* AgCuIn (P3m1): SevenNet-l3i5 (machine-learned potential) (remark: without LO-TO splitting) maximum zone-center phonon frequency (no LO-TO splitting) 158 cm-1
* O6PbSr2Ti (P4mm): SevenNet-l3i5 (machine-learned potential) (remark: without LO-TO splitting) maximum zone-center phonon frequency (no LO-TO splitting) 793 cm-1
* Al2O6SrZr (Imm2): rigid-ion Morse (force field) (remark: without LO-TO splitting) maximum zone-center phonon frequency (no LO-TO splitting) 884 cm-1
* zinc-blende CdTe (F-43m), +0.5% uniaxial strain parallel to [111]: PET-OMAD-S+D3(BJ) (machine-learned potential) (remark: without LO-TO splitting) maximum zone-center phonon frequency (no LO-TO splitting) 154 cm-1; vs measured: unstrained CdTe (F-43m): highest zone-centre phonon = 141 cm⁻¹ (Raman scattering)
* PbFCl-type BrFPb, in the unit cell of PbFCl: DFT (PBEsol) (remark: without LO-TO splitting) maximum zone-center phonon frequency (no LO-TO splitting) 283 cm-1
* LiBr (F-43m): DFT (PBEsol) (remark: without LO-TO splitting) maximum zone-center phonon frequency (no LO-TO splitting) 295 cm-1; vs measured: LiBr (Fm-3m): highest zone-centre phonon = 171 cm⁻¹ (film, 295 K, far-infrared transmission minimum)
* Al2InN5Sc2 (R-3m), +2% uniaxial strain parallel to [0001]: MACE-MPA-0 (machine-learned potential) (remark: without LO-TO splitting) maximum zone-center phonon frequency (no LO-TO splitting) 651 cm-1
* Al4As3P (P-43m): GFN1-xTB (tight binding) (remark: without LO-TO splitting) maximum zone-center phonon frequency (no LO-TO splitting) 386 cm-1
* In3Au3GaSb (R3m): MACE-MPA-0 (machine-learned potential) (remark: without LO-TO splitting) maximum zone-center phonon frequency (no LO-TO splitting) 132 cm-1
* AsBe2Na2Sb (P-6m2): DFT (PBEsol) (remark: without LO-TO splitting) maximum zone-center phonon frequency (no LO-TO splitting) 618 cm-1
* CaSrO4 (I422), +3% uniaxial strain along [001], other dimensions held: DFT (r2SCAN) (remark: without LO-TO splitting) maximum zone-center phonon frequency (no LO-TO splitting) 862 cm-1
* MgS (P3m1): DFT (r2SCAN) (remark: without LO-TO splitting) maximum zone-center phonon frequency (no LO-TO splitting) 424 cm-1; vs measured: MgS (Fm-3m): highest zone-centre phonon = 240 cm⁻¹ (infrared spectroscopy)